- Mg3SSeTe (P3m1): PBE (remark: doubtful) Poisson's ratio (Voigt–Reuss–Hill average) 0.338
- cubic BSb: r2SCAN Poisson's ratio (Voigt–Reuss–Hill average) 0.164, hardness (Vickers, empirical estimate) 13.73 GPa, longitudinal wave velocity of the polycrystalline aggregate 6.109 km/s, transverse acoustic velocity v_T in polycrystalline form 3.874 km/s, Θ_D (elastic) 482.6 K
- cuprite (Cu₂O): RPBE Poisson's ratio (Voigt–Reuss–Hill average) 0.458, longitudinal wave velocity of the polycrystalline aggregate 4.518 km/s, transverse acoustic velocity v_T in polycrystalline form 1.264 km/s, Θ_D (elastic) 178.5 K [lab value: Poisson's ratio 0.454 (single crystal, ultrasonic), longitudinal speed of sound 4.5 km/s (single crystal), Debye temperature 188 K (cuprite, 298 K)]
- sulvanite Cu₃NbS₄ (P4̄3m): PBE Poisson's ratio (Voigt–Reuss–Hill average) 0.255, longitudinal wave velocity of the polycrystalline aggregate 4.234 km/s, transverse acoustic velocity v_T in polycrystalline form 2.428 km/s, Θ_D (elastic) 289.9 K
- LiAg₇ intermetallic (Fm3̄m): PBE Poisson's ratio (Voigt–Reuss–Hill average) 0.324, longitudinal wave velocity of the polycrystalline aggregate 3.727 km/s, transverse acoustic velocity v_T in polycrystalline form 1.901 km/s, Θ_D (elastic) 244.2 K
- InAlO3 (Pm-3m): LDA Poisson's ratio (Voigt–Reuss–Hill average) 0.292, longitudinal wave velocity of the polycrystalline aggregate 7.150 km/s, transverse acoustic velocity v_T in polycrystalline form 3.872 km/s, Θ_D (elastic) 604.3 K
- rock-salt GaN (Fm-3m): PBE Poisson's ratio (Voigt–Reuss–Hill average) 0.228, longitudinal wave velocity of the polycrystalline aggregate 7.475 km/s, transverse acoustic velocity v_T in polycrystalline form 4.436 km/s, Θ_D (elastic) 685.3 K [lab value: GaN (P63mc): Poisson's ratio 0.183 (298 K), longitudinal speed of sound 7.8 km/s (from the single-crystal elastic constants), transverse speed of sound 4.44 km/s (from the single-crystal elastic constants); GaN (wurtzite, P63mc): Debye temperature 600 K]
- B1 MgSe: r2SCAN Poisson's ratio (Voigt–Reuss–Hill average) 0.216, longitudinal wave velocity of the polycrystalline aggregate 5.553 km/s, transverse acoustic velocity v_T in polycrystalline form 3.341 km/s, Θ_D (elastic) 402.6 K
- hafnium carbide (HfC) (Fm3̄m), at the lattice parameters of TiC: WC Poisson's ratio (Voigt–Reuss–Hill average) 0.272, longitudinal wave velocity of the polycrystalline aggregate 7.659 km/s, transverse acoustic velocity v_T in polycrystalline form 4.285 km/s, Θ_D (elastic) 659.5 K [lab value: unstrained HfC (NaCl type, Fm-3m): Poisson's ratio 0.166 (298 K, sample density 11.94 g/cm3, not fully dense), Debye temperature 552 K (from elastic constants)]
- rock-salt YSb (Fm-3m): PBEsol Poisson's ratio (Voigt–Reuss–Hill average) 0.259, longitudinal wave velocity of the polycrystalline aggregate 4.353 km/s, transverse acoustic velocity v_T in polycrystalline form 2.485 km/s, Θ_D (elastic) 268.7 K
- maldonite (Au₂Bi): r2SCAN Poisson's ratio (Voigt–Reuss–Hill average) 0.409, longitudinal wave velocity of the polycrystalline aggregate 3.021 km/s, transverse acoustic velocity v_T in polycrystalline form 1.186 km/s, Θ_D (elastic) 143.3 K [lab value: Debye temperature 153 K (cubic Laves phase, single crystal, calorimetric, low-temperature heat capacity)]
- titanium vanadium carbide (Ti₃VC₄) (Pm3̄m): PBEsol Poisson's ratio (Voigt–Reuss–Hill average) 0.214, longitudinal wave velocity of the polycrystalline aggregate 10.25 km/s, transverse acoustic velocity v_T in polycrystalline form 6.187 km/s, Θ_D (elastic) 957.5 K